Computed values

We ran vdW-DF3-opt2 on diamond-cubic Ge [Fd-3m] (remark: without LO-TO splitting) and found that its highest-frequency Γ mode without LO–TO splitting is 278 cm-1. Experimentally, it has a highest zone-centre phonon of 300.7 cm⁻¹ (diamond, single crystal, 298 K, Raman scattering).
When brucite MgO₂H₂ is calculated with rVV10 (remark: without LO-TO splitting), the highest-frequency Γ mode without LO–TO splitting is 3650 cm-1. In the lab, MgO2H2 (P-3m1) shows a highest zone-centre phonon of 3650 cm⁻¹ (layered 1T brucite type, Raman spectroscopy).
We ran rVV10 on wurtzite InN [P63mc] (remark: without LO-TO splitting) and found that its highest-frequency Γ mode without LO–TO splitting is 532 cm-1. In the lab, InN (F-43m) shows a highest zone-centre phonon of 457 cm⁻¹ (film, Raman scattering).
We ran HSE06+D3 on CsCl-type CsI (remark: without LO-TO splitting) and found that its highest-frequency Γ mode without LO–TO splitting is 66 cm-1. In the lab, it shows a highest zone-centre phonon of 63.71 cm⁻¹ (measured phonon dispersion).
We ran HSE06+D3 on LiF [Fm-3m] (remark: without LO-TO splitting) and found that its highest-frequency Γ mode without LO–TO splitting is 337 cm-1. When it is measured, the highest zone-centre phonon is 305.2 cm⁻¹.
When B1 CaO is calculated with vdW-DF2 (remark: without LO-TO splitting), the highest-frequency Γ mode without LO–TO splitting is 263 cm-1. As measured, it has a highest zone-centre phonon of 295 cm⁻¹ (infrared dielectric response).
When alpha-CaF₂ is calculated with r²SCAN (remark: without LO-TO splitting), the highest-frequency Γ mode without LO–TO splitting is 328 cm-1. Measurements on CaF2 (Fm-3m) find a highest zone-centre phonon of 323 cm⁻¹ (fluorite, single crystal, 300 K, Raman spectroscopy).
We ran LDA on HgCl [I4/mmm] (remark: without LO-TO splitting) and found that its highest-frequency Γ mode without LO–TO splitting is 269 cm-1. In experiments on it, the highest zone-centre phonon is 270 cm⁻¹ (A1g symmetric Hg-Cl stretch, Raman).
We ran revTPSS on chalcopyrite AgGaS2 [I-42d] (remark: without LO-TO splitting) and found that its highest-frequency Γ mode without LO–TO splitting is 349 cm-1. In experiments on AgGaS2 (I-42d), the highest zone-centre phonon is 368.3 cm⁻¹ (E(TO) mode).
We ran PET-OMAD, harmonic, on a structure that the potential relaxed and DFT didn't on cubic ZnTe (remark: without LO-TO splitting) and found that its highest-frequency Γ mode without LO–TO splitting is 184 cm-1. As measured, ZnTe (F-43m) has a highest zone-centre phonon of 177 cm⁻¹ (zinc blende, single crystal, 300 K, off-resonance Raman).
We ran AM05 on rock-salt SrS (remark: without LO-TO splitting) and found that its highest-frequency Γ mode without LO–TO splitting is 177 cm-1. Experimentally, it has a zone-centre TO phonon of 194 cm⁻¹ (NaCl type).
When AlTi₂C MAX phase is calculated with PBEsol, harmonic, on the crystal relaxed again in that (remark: without LO-TO splitting), the highest-frequency Γ mode without LO–TO splitting is 665 cm-1.
When rock-salt AgF [Fm-3m] is calculated with rVV10 (remark: without LO-TO splitting), the highest-frequency Γ mode without LO–TO splitting is 187 cm-1. In the lab, AgF (Fm-3m) shows a zone-centre TO phonon of 176 cm⁻¹ (low temperature).
We ran HSEsol on cubic Co₃O₄ (remark: without LO-TO splitting) and found that its highest-frequency Γ mode without LO–TO splitting is 757 cm-1. Experimentally, it has a highest zone-centre phonon of 697 cm⁻¹ (spinel, powder, Raman).
When BiAgCs₂Br₆ [Fm-3m] is calculated with BEEF-vdW (remark: without LO-TO splitting), the highest-frequency Γ mode without LO–TO splitting is 157 cm-1. As measured, BiAgCs2Br6 (Fm-3m) has a highest zone-centre phonon of 175 cm⁻¹ (single crystal, Raman spectroscopy at 532 nm).
When delafossite InCuO₂ is calculated with r2SCAN+D3 (remark: without LO-TO splitting), the highest-frequency Γ mode without LO–TO splitting is 679 cm-1. In experiments on it, the highest zone-centre phonon is 678 cm⁻¹ (3-layer polytype, powder, Raman).
When rutile ZnF2 [P42/mnm] is calculated with HSE06+D3 (remark: without LO-TO splitting), the highest-frequency Γ mode without LO–TO splitting is 527 cm-1. Measurements on it find a highest zone-centre phonon of 522 cm⁻¹ (rutile, single crystal, B2g, Raman).
When GaNdO₃ [Pnma] is calculated with optB88-vdW (remark: without LO-TO splitting), the highest-frequency Γ mode without LO–TO splitting is 648 cm-1.
We ran GGA-PBE on stibnite-type Bi₂S₃ (remark: without LO-TO splitting) and found that its highest-frequency Γ mode without LO–TO splitting is 288 cm-1.
We ran HSE06+D3 on RbClO3 [R3m] (remark: without LO-TO splitting) and found that its highest-frequency Γ mode without LO–TO splitting is 1000 cm-1.
We ran AM05 on zinc-blende HgSe [F-43m] (remark: without LO-TO splitting) and found that its highest-frequency Γ mode without LO–TO splitting is 119 cm-1. Experiment gives it a highest zone-centre phonon of 132 cm⁻¹ (far-infrared reflectivity).
When NaNO2 [Imm2] is calculated with PET-MAD, harmonic, on a structure that the potential relaxed and DFT didn't (remark: without LO-TO splitting), the highest-frequency Γ mode without LO–TO splitting is 1326 cm-1. Experiment gives NaNO2 (Imm2) a highest zone-centre phonon of 1320 cm⁻¹ (ferroelectric, 298 K, A1 internal mode nu1, only TO modes listed).
We ran optB88-vdW on cubic BaZrO3 [Pm-3m] (remark: without LO-TO splitting) and found that its highest-frequency Γ mode without LO–TO splitting is 496 cm-1. As measured, BaZrO3 (Pm-3m) has a highest zone-centre phonon of 520 cm⁻¹ (cubic perovskite, ceramic, IR spectroscopy).
We ran r2SCAN+D4 on VYO₄ [I4₁/amd] (remark: without LO-TO splitting) and found that its highest-frequency Γ mode without LO–TO splitting is 920 cm-1. When it is measured, the highest zone-centre phonon is 891 cm⁻¹ (powder, FT-Raman).
When Ti₄AlN₃ [P6₃/mmc] is calculated with PET-OMat, harmonic, on a structure that the potential relaxed and DFT didn't (remark: without LO-TO splitting), the highest-frequency Γ mode without LO–TO splitting is 573 cm-1. As measured, Ti4AlN3 (P63/mmc) has a highest zone-centre phonon of 592 cm⁻¹ (300 K, Raman scattering).
We ran GGA-PBE on rhombohedral Sb₂Te₃ (remark: without LO-TO splitting) and found that its highest-frequency Γ mode without LO–TO splitting is 164 cm-1. Experiment gives it a highest zone-centre phonon of 165 cm⁻¹ (rhombohedral, Raman spectroscopy).
When TiS₃ [P2₁/m] is calculated with RPBE (remark: without LO-TO splitting), the highest-frequency Γ mode without LO–TO splitting is 552 cm-1. Experimentally, it has a highest zone-centre phonon of 559 cm⁻¹ (type B, Ag diatomic stretching mode, Raman scattering).
When Ag2WO4 [Pnn2] is calculated with AM05 (remark: without LO-TO splitting), the highest-frequency Γ mode without LO–TO splitting is 871 cm-1. When Ag2WO4 (Fd-3m) is measured, the highest zone-centre phonon is 912 cm⁻¹ (powder, micro-Raman).
When Al₁₄Ca₁₂O₃₃ [I-4] is calculated with GGA-PBE (remark: without LO-TO splitting), the highest-frequency Γ mode without LO–TO splitting is 891 cm-1.
We ran r2SCAN+D4 on 1T-ZrSe₂ (remark: without LO-TO splitting) and found that its highest-frequency Γ mode without LO–TO splitting is 251 cm-1.
When pyrochlore Ti₂Y₂O₇ is calculated with SCAN (remark: without LO-TO splitting), the highest-frequency Γ mode without LO–TO splitting is 788 cm-1.
When ZrSiS [P4/nmm] is calculated with r2SCAN0 (remark: without LO-TO splitting), the highest-frequency Γ mode without LO–TO splitting is 352 cm-1. In the lab, ZrSiS (P4/nmm) shows a highest zone-centre phonon of 347 cm⁻¹ (tetragonal PbFCl-type, single crystal, 300 K, Raman spectroscopy).